Calculated properties

## gamma-nickel
revPBE results
stiffness matrix element C12: 145.3 GPa
stiffness matrix element C44: 121.3 GPa
maximum site-projected spin moment: 0.620 Bohr magnetons
Voigt-Reuss-Hill Poisson ratio ν_VRH: 0.291
polycrystalline longitudinal sound velocity: 5.852 km/s
aggregate shear-wave velocity VS: 3.178 km/s
lab value: C12 147.3 GPa (fcc), C44 124.7 GPa (fcc), ordered moment 0.62 μB (for Ni, neutron scattering), Poisson's ratio 0.31 (fcc), longitudinal speed of sound 6.04 km/s (polycrystal, 295 K), transverse speed of sound 3.13 km/s (polycrystal)

## cubic cobalt (Co) (Fm-3m, no. 225)
PBEsol results
stiffness matrix element C12: 194.9 GPa
stiffness matrix element C44: 164.1 GPa
maximum site-projected spin moment: 1.584 Bohr magnetons
Voigt-Reuss-Hill Poisson ratio ν_VRH: 0.293
polycrystalline longitudinal sound velocity: 6.463 km/s
aggregate shear-wave velocity VS: 3.497 km/s
lab value: C12 160 GPa (298 K), C44 92 GPa (298 K), Poisson's ratio 0.337 (β (fcc), 298 K); Co (P63/mmc): longitudinal speed of sound 5.827 km/s (298 K), transverse speed of sound 3.04 km/s (polycrystal); Co (cubic close-packed (fcc), nanocrystalline, Fm-3m): ordered moment 1.8 μB (film, 21.6 nm, for Co, 300 K, SQUID magnetometry)

## B2 iron rhodium
r2SCAN results
stiffness matrix element C12: 174.8 GPa
stiffness matrix element C44: 100.5 GPa
maximum site-projected spin moment: 3.361 Bohr magnetons
Voigt-Reuss-Hill Poisson ratio ν_VRH: 0.329
polycrystalline longitudinal sound velocity: 5.777 km/s
aggregate shear-wave velocity VS: 2.915 km/s
lab value: ordered moment 3.2 μB (CsCl type, for Fe, antiferromagnetic phase, neutron diffraction)

## L12 Pt3Fe (Pm-3m, no. 221)
PW91 results
remark: not the ground state
stiffness matrix element C12: 185.4 GPa
stiffness matrix element C44: 94.31 GPa
maximum site-projected spin moment: 3.217 Bohr magnetons
Voigt-Reuss-Hill Poisson ratio ν_VRH: 0.346
polycrystalline longitudinal sound velocity: 4.281 km/s
aggregate shear-wave velocity VS: 2.078 km/s
lab value: ordered moment 3.3 μB (for Fe)